{"formula": "Cs2Na2Mg4Sb3As", "sg": "I4mm", "xc": "r²SCAN", "remark": "doubtful", "mean electronic relative permittivity": 6.713, "long-wavelength refractive index (mean over directions)": 2.591}
{"formula": "ThSeF2", "sg": "Pmmn", "xc": "vdW-DF-cx", "remark": "doubtful: it includes the strain energy of another functional's geometry", "energy of formation [eV/atom]": -3.29}
{"formula": "Mg3Pt6CoNi2", "sg": "C2/m", "xc": "r²SCAN", "volume [Å³/atom]": 14.2}
{"formula": "YB2C2", "sg": "I4/mcm", "xc": "r²SCAN", "density [g/cm³]": 4.365, "mean distance to the nearest neighbour [Å]": 1.751, "lattice constant a [Å]": 5.332, "lattice constant c [Å]": 7.201, "mean distance from the Y site to its 16 nearest neighbours [Å]": 2.716}
{"formula": "MgCdSeS", "sg": "Pmm2", "case": "(001) plane strained biaxially by -2.25%", "xc": "HSE", "longest distance from Se to its first shell of neighbours [Å]": 2.804, "strain normal to the (001) plane [%]": 1.772}
{"formula": "cubic BAs", "sg": "F-43m", "xc": "GGA-PBEsol", "mean electronic relative permittivity": 9.868, "long-wavelength refractive index (mean over directions)": 3.141, "birefringence (extraordinary less ordinary index)": 0.000, "measured": "refractive index = 3.29 (zincblende, 298 K)"}
{"formula": "Ni4InAl3", "sg": "P4/mmm", "xc": "GGA-PBEsol", "elastic constant C33 [GPa]": 216.1, "elastic constant C44 [GPa]": 93.86, "Poisson's ratio (Hill average)": 0.324, "longitudinal speed of sound in a polycrystal [km/s]": 5.878, "transverse speed of sound in a polycrystal [km/s]": 3.000, "elastic Debye temperature [K]": 430.9}
{"formula": "TaTi2Si3C6", "sg": "P3m1", "xc": "HSE", "computed band gap [eV]": 0.00}
{"formula": "Ir2CuAl6", "sg": "P-3m1", "xc": "HSE", "computed band gap [eV]": 0.00}
{"formula": "BaAuZnGe2", "sg": "I4mm", "xc": "HSE", "computed band gap [eV]": 0.00}
{"formula": "TiNbSb", "sg": "I4/mmm", "xc": "vdW-DF3-opt2", "density of states within about 0.2 eV of the Fermi level [states/eV per atom]": 0.731}
{"formula": "SrCa2SSe2", "sg": "Immm", "case": "(001) plane strained biaxially by -1.2%", "xc": "GW (G0W0@r²SCAN)", "computed smallest direct gap [eV]": 4.337}
{"formula": "V2W", "sg": "P-3m1", "xc": "GGA-PBEsol", "elastic Debye temperature [K]": 328.4}
{"formula": "Sr2AuN", "sg": "R-3m", "xc": "r²SCAN0", "computed smallest direct gap [eV]": 2.296}
{"formula": "Sn3Pb2Si3", "sg": "P3m1", "xc": "HSE", "bulk modulus [GPa]": 50}
{"formula": "Ca2Co3Pt", "sg": "R-3m", "xc": "HSE", "remark": "doubtful: the run may have ended in a false, metastable or unconverged electronic or spin state; without LO-TO splitting", "top optical phonon [cm-1]": 229}
{"formula": "YTi2TaO8", "sg": "I-4m2", "xc": "HSE", "computed smallest direct gap [eV]": 4.314, "hole mass (harmonic mean over directions) [m_e]": 4.487}
{"formula": "VClBr3", "sg": "Pmn21", "case": "at 4 GPa", "xc": "rVV10", "volume [Å³/atom]": 25.9}
{"formula": "magnesite (MgCO3)", "sg": "R-3c", "case": "at 15 GPa", "xc": "GGA-PBEsol", "shear modulus (Hill average) [GPa]": 87.61, "Young's modulus (Hill average) [GPa]": 226.4, "elastic constant C11 [GPa]": 365.1, "elastic constant C12 [GPa]": 130.1, "elastic constant C13 [GPa]": 119.3, "measured": "MgCO3 (R-3c) at ambient pressure: shear modulus = 69.9 GPa (Brillouin scattering), C12 = 75.6 GPa (ultrasonic); MgCO3 (magnesite, R-3c) at ambient pressure: Young's modulus = 169.7 GPa, C11 = 259 GPa (298 K), C13 = 58.8 GPa (298 K)"}
{"formula": "AgCu4Sn", "sg": "F-43m", "xc": "r²SCAN", "density of states within about 0.2 eV of the Fermi level [states/eV per atom]": 0.379}
{"formula": "Ba2MgIn3", "sg": "Cm", "case": "at 0.5 GPa", "xc": "MACE-MPA-0 (machine-learned potential)", "remark": "without LO-TO splitting", "top optical phonon [cm-1]": 199}
{"formula": "NaCdSb", "sg": "P63/mmc", "xc": "r²SCANh", "computed smallest direct gap [eV]": 0.848}
{"formula": "Cs3AgMoWO8", "sg": "P3m1", "xc": "HSE", "lowest optical phonon at the zone centre (negative if imaginary) [cm⁻¹]": 29.31}
{"formula": "AlBSb2", "sg": "Pmn21", "xc": "HSE", "computed smallest direct gap [eV]": 0.467}